Calculated properties

[LAK] HgZn3SeTe3 in Pmm2 (remark: doubtful: it includes the strain energy of another functional's geometry): formation energy from the elements = -0.49 eV per atom
[DFT (r2SCAN)] trigonal C5Ta2Ti2W in P3m1: ρ_calc = 10.62 g/cm3, mean nearest-neighbour distance = 2.207 Å, unit-cell edge length a = 3.008 Å, lattice constant c = 13.99 Å, mean Ti-site bond distance (CN = 6) = 2.221 Å
[DFT (PBEsol)] trigonal Al8CuRuW2 in P312: lowest ω_opt(Γ) (< 0 if imaginary) = 75.20 cm-1
[SCAN+rVV10] PdAuNiSn in P3m1: mean atomic volume = 17.6 A^3/atom
[r2SCAN+D3(BJ)] trigonal Pt2Se3Te in P3m1, +1% strain applied along the [1-100] axis: unit-cell edge length a = 3.846 Å, lattice constant c = 10.22 Å, ρ_calc = 9.633 g/cm3, mean nearest-neighbour distance = 2.559 Å, smallest first-neighbour distance of selenium = 2.534 Å, maximum distance from Se to its first-shell neighbors = 2.569 Å
[mBEEF] Au2TeS3 in Cc: calculated Eg (direct) = 1.033 eV
[hybrid DFT (HSE06)] cubic HfInMgPd in F-43m: density of states N(E) averaged over approximately EF ± 0.2 eV = 0.359 states/eV per atom, polycrystalline shear modulus in the Voigt-Reuss-Hill approximation = 29.86 GPa, polycrystalline Young's modulus (Hill) = 81.71 GPa, elastic modulus C11 = 119.1 GPa, elastic modulus C12 = 95.27 GPa, elastic modulus C44 = 54.31 GPa
[BEEF-vdW] Föppl-structure LiO, (11-20) plane strained biaxially by +2%: mean atomic volume = 8.6 A^3/atom; vs experiment: unstrained LiO (P63/mmc): volume = 8.47 Å³/atom (diffraction)